formula	symmetry	theory	remark	V/N [Å3/atom]	experiment
rock-salt BaS	Fm-3m	r2SCAN+D4	-	32.9	volume 32.58 Å³/atom (diffraction)
LiCaAlF6	P-31c	PBE0	-	11.7	volume 11.57 Å³/atom (diffraction)
KH	Fm-3m	B3LYP	-	23.2	volume 23.15 Å³/atom (diffraction)
CrCl2	Pnnm	rVV10	-	22.4	volume 22.88 Å³/atom (diffraction)
PrLuSe3	Cmcm	r2SCAN+D3	-	25.9	volume 25.67 Å³/atom (193 K, diffraction)
hexagonal YAlO3	-	PBE	-	12.0	volume 12.34 Å³/atom (diffraction)
Tl2SnS3	C2/m	optB86b-vdW	-	27.3	volume 27.15 Å³/atom (diffraction)
CaMg2Bi2	P-3m1	SCAN	-	29.8	volume 29.76 Å³/atom (diffraction)
magnetite (Fe3O4)	-	rVV10	-	10.6	volume 10.57 Å³/atom (diffraction)
H3PO4	P21/c	HSE06	-	11.0	volume 10.04 Å³/atom (295 K, diffraction)
α-Co	P6_3/mmc	BLYP	-	11.3	volume 11.08 Å³/atom (diffraction)
B27 TiSi	-	BLYP	-	15.5	-
body-centered cubic Li	-	r²SCAN	-	21.1	volume 21.61 Å³/atom (293 K, diffraction)
La3CuO2S3	Pnma	PBEsol	-	18.6	volume 19.20 Å³/atom (diffraction)
MnP-type RhGe	-	vdW-DF-cx	-	14.9	volume 15.01 Å³/atom (diffraction)
ReCl3	R-3m	RPBE	it relaxed far from the starting structure	35.6	volume 26.13 Å³/atom (diffraction)
scheelite-type SrMoO4	-	r2SCAN+D3	-	14.4	volume 14.71 Å³/atom (diffraction)
FeB-type YNi	-	optB86b-vdW	-	19.7	volume 20.34 Å³/atom (diffraction)
yellow-phase CsSnI3	-	r2SCAN+D3	-	44.0	volume 43.59 Å³/atom (300 K, diffraction)
Cu12Sb4S13	I-43m	AM05	-	18.3	volume 19.00 Å³/atom (295 K, diffraction)
atokite (Pd3Sn)	-	LDA	-	15.3	volume 15.71 Å³/atom (diffraction)
Y3Sc2Al3O12 garnet	-	r²SCAN	-	11.7	volume 11.55 Å³/atom (diffraction)
URu2Si2	I4/mmm	LDA	-	15.6	volume 17.16 Å³/atom (diffraction)
Gd(NO3)(OH)2	P2_1	r2SCAN+rVV10	-	9.8	volume 10.11 Å³/atom (296 K, diffraction)